crystal & space group & case & theory & remark & result & measured \\
\hline
Pb$_{2}$NbRuO$_{6}$ & P4/mmm & - & PBE & - & lowest optical phonon at the zone centre (negative if imaginary) -67.29 cm⁻¹ & - \\
ordered GaAs$_{0.5}$Sb$_{0.5}$ & R3m & - & PBE & - & density of states within about 0.2 eV of the Fermi level 0.023 states/eV per atom & - \\
double perovskite ScPb$_{2}$SbO$_{6}$ & - & - & revTPSS & - & calculated band gap 2.73 eV & - \\
SrYCo$_{4}$C$_{4}$ & F222 & - & PBE & - & calculated band gap 0.00 eV & - \\
GdCo9In4 & I4/mcm & - & PBE+U & - & lattice constant a 8.464 Å; lattice constant c 12.05 Å & - \\
YSc$_{2}$GaN$_{4}$ & P2/m & - & PBEsol & - & energy of formation -1.45 eV/atom & - \\
Ge2SbGaTe5 & P3m1 & +2.4% uniaxial strain along [0001] & rev-vdW-DF2 & - & lattice constant a 4.170 Å; lattice constant c 17.18 Å; density 6.259 g/cm³; mean distance to the nearest neighbour 2.925 Å; shortest distance from Sb to its first shell of neighbours 3.003 Å; longest distance from Sb to its first shell of neighbours 3.186 Å & - \\
AgCoAl & I4mm & (001)-plane biaxial strain: +3% & MACE-MPA-0 (machine-learned potential) & - & volume 14.3 Å³/atom & - \\
zincblende indium(III) phosphide & - & - & WC & - & bulk modulus 68 GPa & bulk modulus 71.1 GPa \\
Ni$_{3}$Pd & P$\bar{6}$m2 & - & revPBE & - & density of states within about 0.2 eV of the Fermi level 2.002 states/eV per atom; mean Fermi velocity 1.979 10⁵ m/s; spin polarisation near the Fermi level -80.91 %; largest spin moment on one atom 0.760 μB & - \\
BaSnHf$_{2}$O$_{6}$ & P4/mmm & - & GW (G₀W₀@PBE) & - & calculated smallest direct gap 4.122 eV & - \\
w-indium(III) nitride & - & - & TPSS & - & calculated band gap 0.00 eV & band gap 0.7 eV (approximate) \\
Fe$_{3}$Co$_{2}$Pt & Imma & (001) biaxial strain, ε$_{∥}$ = +1%, ε$_{⊥}$ = 0 & PBE & - & net moment 2.05 μB/atom & - \\
RuFe$_{2}$Ni & P4/mmm & +3% uniaxial strain parallel to [001] & PBEsol & doubtful & energy relative to the unstrained cell 6.145 meV/atom & - \\
Li$_{2}$NbBiO$_{6}$ & R3 & (0001)-plane biaxial strain: -2% & PBEsol & - & energy relative to the unstrained cell 7.823 meV/atom; mean in-plane stress, positive in tension -4.997 GPa & - \\
Pb$_{3}$HfTi$_{2}$O$_{9}$ & Pmm2 & - & BLYP & doubtful: it includes the strain energy of another functional's geometry & energy of formation -2.45 eV/atom & - \\